{"compound": "YbPO4", "space_group": "I41/amd", "method": "r2SCAN+D3", "V/N [Å^3/atom]": 11.5, "measured": "volume 11.52 Å³/atom (diffraction)"}
{"compound": "orthorhombic RbH3Se2O6", "space_group": "P2_12_12_1, #19", "method": "BEEF-vdW", "unit-cell parameter a [Å]": 6.130, "lattice parameter b [Å]": 6.660, "unit cell dimension c [Å]": 18.434, "measured": "a = 5.919, b = 6.252, c = 17.951 Å (diffraction, on the paper's own axes)"}
{"compound": "O'3-sodium nickelate", "method": "revPBE", "isotropic shear modulus [GPa]": 58.7, "isotropic Young's modulus [GPa]": 146, "isotropic Poisson's ratio": 0.244, "C11 [GPa]": 125, "C12 [GPa]": 72.7, "C13 [GPa]": 43.1}
{"compound": "rhombohedral Sn4As3", "space_group": "R-3m, #166", "method": "PBE0", "remark": "the same as without the splitting, since it is a metal in PBE0", "frequency of the highest optical mode at Γ with LO–TO splitting [cm-1]": 180}
{"compound": "skutterudite CoAs3", "space_group": "Im-3", "method": "PBEsol", "unit-cell parameter a [Å]": 8.150, "measured": "a = 8.206 Å (skutterudite, 298 K)"}
{"compound": "monoclinic Ca5B3O9F", "space_group": "Cm, #8", "method": "BLYP", "unit-cell parameter a [Å]": 8.246, "lattice parameter b [Å]": 16.357, "unit cell dimension c [Å]": 3.596, "∠(a, c) [deg]": 100.77, "measured": "a = 8.129, b = 16.051, c = 3.539 Å (diffraction structure determination, on the paper's own axes)"}
{"compound": "BaCu2GeS4", "space_group": "P3121", "method": "r2SCAN-L", "V/N [Å^3/atom]": 21.7, "measured": "BaCu2GeS4 (P31): volume 21.65 Å³/atom (diffraction)"}
{"compound": "fluorapatite (pentacalcium fluoride triphosphate)", "method": "r2SCANh", "V/N [Å^3/atom]": 12.4, "measured": "volume 12.52 Å³/atom (diffraction)"}
{"compound": "monoclinic Li2ZrO3", "space_group": "C2/c", "method": "PET-OMat (a learned potential that was trained on PBE), at its own relaxed structure and not DFT's", "V/N [Å^3/atom]": 10.4}
{"compound": "zinc-blende mercuric selenide", "method": "vdW-DF-cx", "frequency of the q = 0 transverse optical mode [cm-1]": 122, "measured": "zone-centre TO phonon 130 cm⁻¹ (zinc blende, 298 K, resonance Raman scattering)"}
{"compound": "FeV2O4", "space_group": "Fd-3m", "method": "r2SCAN+rVV10", "unit-cell parameter a [Å]": 8.354, "measured": "a = 8.453 Å (diffraction)"}
{"compound": "hexagonal Ta4CaO11", "space_group": "P6_322, #182", "method": "revPBE", "formation enthalpy [eV atom⁻¹]": -2.79}